Calculated properties

hexagonal IrRu [P6̄m2, No. 187]; DFT (r2SCAN); formation energy from the elements: -0.03 eV per atom
SiCH2 [P3m1]; hybrid DFT (HSE06); calculated direct gap Eg^dir: 6.26 eV
GaP6N11 [Cm]; r²SCAN+rVV10; formation energy from the elements: -0.53 eV per atom
CdSiP2 [Pca21]; NEVPT2; Co²⁺ ⁴A_2 → ⁴T_1(F) transition energy: 0.91 eV; energy of the ⁴T_1(⁴P) absorption band of Co²⁺: 2.37 eV
tetragonal In₂SSn [I4̄2d, No. 122]; HSE06+D3; magnetic moment per atom: 0.00 μB per atom
Sc8Se3S4 [C2/m]; DFT (r2SCAN); magnetic moment per atom: 0.00 μB per atom
Sr2NiO4 [Pbam], (111) surface, no spin; DFT (r2SCAN); γ_surf: 0.60 J/m^2
RhVO4 [P21]; r²SCANh; magnetic moment per atom: 0.00 μB per atom
orthorhombic Sc₂SeTe₂ [Fddd, No. 70]; r²SCAN+rVV10; formation energy from the elements: -1.60 eV per atom
tetragonal Cl₂SZn₂ [I4̄m2, No. 119]; a hybrid's calculation of manganese's light (HSE06 ΔSCF on r²SCAN+U's structure, scaled to measurement); luminescence energy of divalent manganese: 2.21 eV
rhombohedral AgAuInO₄Sc [R3m, No. 160]; r²SCAN+rVV10; magnetic moment per atom: 0.00 μB per atom
triclinic F₅MoOTe₂ [P1̄, No. 2]; DD-r²SCANH with spin-orbit coupling; excess of the smallest direct bandgap over the fundamental bandgap at the DD-r2SCANH level: 0.00 eV
MgAs2O6 [Pbcn], (110) surface; DFT (r2SCAN); valence band maximum below the vacuum level: 8.05 eV
Rb2HgCd2Te4 [Ibam], (123) surface; r²SCAN+rVV10; γ_surf: 0.30 J/m^2
LiLa6Al3Se14 [P3]; hybrid DFT (HSE06); calculated direct gap Eg^dir: 3.02 eV; calculated energy gap including spin-orbit interaction: 2.63 eV
trigonal CaF₆Sn [P3̄1c, No. 163]; rev-vdW-DF2; formation energy from the elements: -3.15 eV per atom
cubic Ge₂Ir₂OsTi₂ [F4̄3m, No. 216]; a fit to the RPA's screening (on r²SCAN's bands); inverse screening length μ: 1.48 Å⁻¹
tetragonal BiGaSn₂ [I4̄2d, No. 122]; r²SCAN+rVV10; density: 6.44 g/cm^3; decomposition energy (negative if stable): 52 meV/atom; cohesion energy: 3.08 eV per atom; DOS at EF: 0.09 per eV per atom
monoclinic Pd₄Sb [C2/m, No. 12]; DFT (r2SCAN); density: 11.30 g/cm^3; cohesion energy: 4.11 eV per atom; DOS at EF: 0.376 per eV per atom
hexagonal NaRb₂ [P6₃/mmc, No. 194]; r²SCAN+rVV10; density: 1.44 g/cm^3; decomposition energy (negative if stable): 62 meV/atom; cohesion energy: 0.87 eV per atom; DOS at EF: 0.64 per eV per atom
tetragonal Hf₄Ru₅Si [P4/mmm, No. 123]; DFT (r2SCAN); magnetic moment per atom: 0.00 μB per atom
Zr11Ge5O32 [P-4]; DFT (r2SCAN); cell volume per atom: 10.9 Å^3/atom
LiZn2BS4 [Pmc21]; a calculation of effective masses (r²SCAN on HSE06's structure, without spin-orbit coupling); magnitude of the exchange splitting of the conduction band edge: 0.00 eV; vertical energy gap from the conduction band edge to the next band up: 0.04 eV; minimum energy spacing between the highest and second-highest valence bands near the band edge: 0.00 eV; hole effective mass in the lightest direction: 0.69 m₀; highest hole effective mass in any crystal direction: 1.96 m₀; splitting between the spin-up and spin-down valence band maxima: 0.00 eV
triclinic Au₇Cu₁₁Si₂ [P1, No. 1]; DFT (r2SCAN); cell volume per atom: 13.8 Å^3/atom